At the DFT-r2SCAN level, Ce2 Mg17 Ru4 (space group I-42m) shows a shear modulus of 34.7 GPa, a Young's modulus of 86.4 GPa, a Poisson ratio of 0.24, a density of 3.76 g/cm³, a hydrostatic bulk modulus of 56.1 GPa and a universal anisotropy index of 0.06. According to DFT-r2SCAN, Cu4 Si4 Y1 Zr2 (space group Immm) has a shear modulus of 82.5 GPa, a Young's modulus of 207 GPa, a Poisson ratio of 0.25, a density of 6.23 g/cm³, a hydrostatic bulk modulus of 140 GPa and a universal anisotropy index of 0.43. At the r²SCAN+U level, Fe1 O3 Pr1 (space group Pnma) shows a shear modulus of 84.6 GPa, a Young's modulus of 219 GPa, a Poisson ratio of 0.30, a density of 6.73 g/cm³, a hydrostatic bulk modulus of 179 GPa and a universal anisotropy index of 0.17. In experiments on it, the density is 6.789 g/cm³ (perovskite, from unit-cell volume). At the DFT-r2SCAN level, Co3 Cu1 S8 Sn2 (space group Imm2) shows a shear modulus of 49.5 GPa, a Young's modulus of 125 GPa, a Poisson ratio of 0.27, a density of 4.89 g/cm³, a hydrostatic bulk modulus of 89.2 GPa and a universal anisotropy index of 0.24. According to r²SCAN+U, Fe1 Mn1 O6 Sr2 (space group Fm-3m) has a shear modulus of 100 GPa, a Young's modulus of 246 GPa, a Poisson ratio of 0.22, a density of 5.57 g/cm³, a hydrostatic bulk modulus of 149 GPa and a universal anisotropy index of 0.03. According to DFT-r2SCAN, C2 Cs1 N5 (space group C2/c) has a shear modulus of 6.3 GPa, a Young's modulus of 16.6 GPa, a Poisson ratio of 0.31, a density of 2.72 g/cm³, a hydrostatic bulk modulus of 13.4 GPa and a universal anisotropy index of 2.3. At the DFT-r2SCAN level, Ag2 Bi1 La1 S4 (space group P2/m) shows a shear modulus of 14.8 GPa, a Young's modulus of 41.3 GPa, a Poisson ratio of 0.39, a density of 6.28 g/cm³, a hydrostatic bulk modulus of 60.5 GPa and a universal anisotropy index of 2.7. At the DFT-r2SCAN level, LaMgCu2Ga2 (space group P-3m1) shows a shear modulus of 45.9 GPa, a Young's modulus of 116 GPa, a Poisson ratio of 0.26, a density of 6.31 g/cm³, a hydrostatic bulk modulus of 81.3 GPa and a universal anisotropy index of 0.31. According to r²SCAN+rVV10, Ag2 S1 Te3 Y2 (space group Cm) has a shear modulus of 24.8 GPa, a Young's modulus of 64.3 GPa, a Poisson ratio of 0.30, a density of 6.17 g/cm³, a hydrostatic bulk modulus of 53.3 GPa and a universal anisotropy index of 0.58. At the r²SCAN+rVV10 level, CoTeSe2 (space group P21/m) shows a shear modulus of 15.1 GPa, a Young's modulus of 38.8 GPa, a Poisson ratio of 0.29, a density of 6.29 g/cm³, a hydrostatic bulk modulus of 23.1 GPa and a universal anisotropy index of 6.1. According to DFT-r2SCAN, Ag2 Au3 Pd3 (space group Immm) has a shear modulus of 44.6 GPa, a Young's modulus of 122 GPa, a Poisson ratio of 0.37, a density of 14.3 g/cm³, a hydrostatic bulk modulus of 151 GPa and a universal anisotropy index of 1.0. According to DFT-r2SCAN, Ca1 Cu4 La1 Si2 (space group P-6m2) has a shear modulus of 41.1 GPa, a Young's modulus of 105 GPa, a Poisson ratio of 0.28, a density of 5.57 g/cm³, a hydrostatic bulk modulus of 74.5 GPa and a universal anisotropy index of 1.4. At the DFT-r2SCAN level, B1 Be2 F2 O3 Tl1 (space group R32) shows a shear modulus of 38.1 GPa, a Young's modulus of 94.2 GPa, a Poisson ratio of 0.24, a density of 4.74 g/cm³, a hydrostatic bulk modulus of 37.4 GPa and a universal anisotropy index of 5.2. At the DFT-r2SCAN level, CoNi4Cu (space group P4/mmm) shows a shear modulus of 89.6 GPa, a Young's modulus of 236 GPa, a Poisson ratio of 0.31, a density of 9.28 g/cm³, a hydrostatic bulk modulus of 211 GPa and a universal anisotropy index of 1.7. According to r²SCAN+rVV10, As1 Ni5 Te2 (space group I4/mmm) has a shear modulus of 27.0 GPa, a Young's modulus of 67.3 GPa, a Poisson ratio of 0.24, a density of 8.03 g/cm³, a hydrostatic bulk modulus of 43.7 GPa and a universal anisotropy index of 2.4. According to DFT-r2SCAN, Yb2In (space group Pnma) has a shear modulus of 20.9 GPa, a Young's modulus of 52.5 GPa, a Poisson ratio of 0.26, a density of 8.77 g/cm³, a hydrostatic bulk modulus of 34.4 GPa and a universal anisotropy index of 0.37. At the DFT-r2SCAN level, C1 La6 Sn2 (space group Fm-3m) shows a shear modulus of 21.4 GPa, a Young's modulus of 55.0 GPa, a Poisson ratio of 0.28, a density of 6.65 g/cm³, a hydrostatic bulk modulus of 42.6 GPa and a universal anisotropy index of 0.74. At the DFT-r2SCAN level, YSc4Ag5 (space group P4/mmm) shows a shear modulus of 33.6 GPa, a Young's modulus of 89.1 GPa, a Poisson ratio of 0.33, a density of 6.49 g/cm³, a hydrostatic bulk modulus of 85.1 GPa and a universal anisotropy index of 0.46. According to DFT-r2SCAN, Ag3 Pd1 Y4 (space group P4/mmm) has a shear modulus of 29.3 GPa, a Young's modulus of 78.0 GPa, a Poisson ratio of 0.33, a density of 7.03 g/cm³, a hydrostatic bulk modulus of 77.6 GPa and a universal anisotropy index of 0.05. According to DFT-r2SCAN, Fe1 Ir1 Pt1 Ta1 (space group Pmmm) has a shear modulus of 142 GPa, a Young's modulus of 360 GPa, a Poisson ratio of 0.27, a density of 17.8 g/cm³, a hydrostatic bulk modulus of 261 GPa and a universal anisotropy index of 0.55. According to DFT-r2SCAN, P2 Pd8 Te1 (space group C2/m) has a shear modulus of 31.0 GPa, a Young's modulus of 86.8 GPa, a Poisson ratio of 0.40, a density of 10.1 g/cm³, a hydrostatic bulk modulus of 142 GPa and a universal anisotropy index of 2.0. At the DFT-r2SCAN level, orthorhombic Tb2TiO5 shows a shear modulus of 71.4 GPa, a Young's modulus of 185 GPa, a Poisson ratio of 0.29, a density of 6.83 g/cm³, a hydrostatic bulk modulus of 149 GPa and a universal anisotropy index of 0.21. According to DFT-r2SCAN, ZrAgGa2 (space group P4/mmm) has a shear modulus of 55.7 GPa, a Young's modulus of 143 GPa, a Poisson ratio of 0.29, a density of 8.03 g/cm³, a hydrostatic bulk modulus of 113 GPa and a universal anisotropy index of 0.25. At the r²SCAN+rVV10 level, Te5 Ti1 (space group Cmcm) shows a shear modulus of 12.3 GPa, a Young's modulus of 31.9 GPa, a Poisson ratio of 0.29, a density of 5.94 g/cm³, a hydrostatic bulk modulus of 22.2 GPa and a universal anisotropy index of 14. At the DFT-r2SCAN level, Ag1 Ba1 Ge2 Pd1 (space group I-4m2) shows a shear modulus of 31.3 GPa, a Young's modulus of 82.2 GPa, a Poisson ratio of 0.31, a density of 7.50 g/cm³, a hydrostatic bulk modulus of 73.2 GPa and a universal anisotropy index of 0.48. At the r²SCAN+rVV10 level, S3 Se1 Sn1 Zr1 (space group Pmn21) shows a shear modulus of 19.5 GPa, a Young's modulus of 49.1 GPa, a Poisson ratio of 0.26, a density of 4.42 g/cm³, a hydrostatic bulk modulus of 26.0 GPa and a universal anisotropy index of 4.5. At the DFT-r2SCAN level, CrB-type niobium monoboride shows a shear modulus of 210 GPa, a Young's modulus of 502 GPa, a Poisson ratio of 0.19, a density of 7.54 g/cm³, a hydrostatic bulk modulus of 273 GPa and a universal anisotropy index of 0.08. Experimentally, it has a density of 7.6 g/cm³ (orthorhombic, theoretical density). According to r²SCAN+U, Ca1 Mn2 O6 Zr1 (space group R3) has a shear modulus of 66.3 GPa, a Young's modulus of 173 GPa, a Poisson ratio of 0.30, a density of 4.82 g/cm³, a hydrostatic bulk modulus of 136 GPa and a universal anisotropy index of 0.32. According to DFT-r2SCAN, Ir2 Ni1 V3 (space group Cmmm) has a shear modulus of 115 GPa, a Young's modulus of 300 GPa, a Poisson ratio of 0.30, a density of 12.7 g/cm³, a hydrostatic bulk modulus of 252 GPa and a universal anisotropy index of 1.1. At the DFT-r2SCAN level, La5 Mg1 Sc2 (space group I4mm) shows a shear modulus of 15.3 GPa, a Young's modulus of 39.4 GPa, a Poisson ratio of 0.29, a density of 5.26 g/cm³, a hydrostatic bulk modulus of 31.5 GPa and a universal anisotropy index of 2.4. According to DFT-r2SCAN, Fe2 Lu1 Si2 (space group I4/mmm) has a shear modulus of 69.6 GPa, a Young's modulus of 178 GPa, a Poisson ratio of 0.28, a density of 7.61 g/cm³, a hydrostatic bulk modulus of 133 GPa and a universal anisotropy index of 0.91. According to DFT-r2SCAN, AlB2-type TiB2 (space group P6/mmm) has a shear modulus of 266 GPa, a Young's modulus of 596 GPa, a Poisson ratio of 0.12, a density of 4.52 g/cm³, a hydrostatic bulk modulus of 258 GPa and a universal anisotropy index of 0.15. As measured, it has a shear modulus of 241 GPa (ceramic, ultrasonic velocity), a Young's modulus of 550 GPa (C32), a Poisson's ratio of 0.1063, a density of 4.5 g/cm³ (pore-free) and a bulk modulus of 237 GPa.